DFT results

According to vdW-DF2, a sheet of AsSe2 (C2/m) (3 layers) has an electron band mass of 0.21 mₑ.
At the HSE level, Sr2IrGe (Amm2) (remark: doubtful: it includes the strain energy of another functional's geometry) shows a formation energy of -0.48 eV atom⁻¹.
At the r²SCAN level, orthorhombic LuNiGa<sub>2</sub> (Cmcm) shows a V/N of 16.2 Å³ per atom.
At the HISS level, a (0 1 0)-oriented surface of monoclinic Mg<sub>2</sub>CdO<sub>3</sub> (Cc) (t<sub>film</sub> = 10.1 Å) shows an electron affinity (EA) of 2.87 eV.
According to GAM, neutral molybdenum on the tantalum site (MoTa) (site 3 of 4) in monoclinic Ta<sub>4</sub>NbMo<sub>2</sub>C<sub>7</sub> (Cm) (42-atom simulation cell) has an electronic DOS in a window of about ±0.4 eV centered on the Fermi energy of 0.384 states/eV per atom.
At the r²SCAN level, a neutral Ti vacancy (next to 4 C and 2 N) in Hf3Ti2C2N3 (Imm2) (50-atom cell) shows an electronic DOS in a window of about ±0.4 eV centered on the Fermi energy of 0.247 states/eV per atom.
According to GGA-PBEsol, a neutral missing germanium atom (VGe) (site 3 of 6) in monoclinic Sn<sub>3</sub>Ge<sub>7</sub>Si<sub>2</sub> (C2) (relative to the pure elements, supercell of 36 atoms) has a formation energy of 2.30 eV.
According to PBEsol+D3(BJ), rhombohedral Al4C3 (R-3m) has a calculated largest energy gap near the Fermi level of 1.258 eV and a calculated energy of the lowest unoccupied state relative to the highest occupied state of 1.258 eV. In experiments on it, the band gap is 2.3 eV (single crystal, optical absorption).
According to PBEsol+D3(BJ), a lithium-on-indium substitution (LiIn) in trigonal InSiTe<sub>3</sub> (P-31m) (on 1 of 6 sublattice sites) (remark: doubtful: it includes the strain energy of another functional's geometry) has an energy of substitution of -0.05 eV.
According to optB88-vdW, a cobalt-on-iridium substitution (CoIr) in half-Heusler TaIrGe (on 1 of 8 sublattice sites) (remark: doubtful: it includes the strain energy of another functional's geometry) has an energy of substitution of 0.50 eV.
At the GGA-PBEsol level, TiNb5 (Cmmm) shows an elastic Debye temperature θ<sub>D</sub> of 257.7 K.
At the r²SCAN+rVV10 level, a (0 0 1)-oriented surface of orthorhombic MgScZn<sub>3</sub> (Cmcm) (t<sub>film</sub> = 4.3 Å) shows an electronic DOS in a window of about ±0.2 eV centered on the Fermi energy of 0.777 states/eV per atom.
According to MACE-MPA-0 (machine-learned potential), a (1 1 0)-oriented surface of tetragonal YZr<sub>4</sub>Ru<sub>5</sub> (P4/mmm) (t<sub>film</sub> = 6.9 Å) has a surface energy γ of 1.80 J m⁻².
According to HISS, CoNi2Te2 (Ibam) has a calculated electronic band gap of 0.00 eV.
According to r²SCAN, trigonal CdHgZnS<sub>3</sub> (P3m1) has a lattice parameter a of 4.037 Å and a c of 10.05 Å.
According to rVV10, a sheet of Sc2PTe2 (R-3m) (1 layer) has an electronic DOS in a window of about ±0.2 eV centered on the Fermi energy of 0.526 states/eV per atom.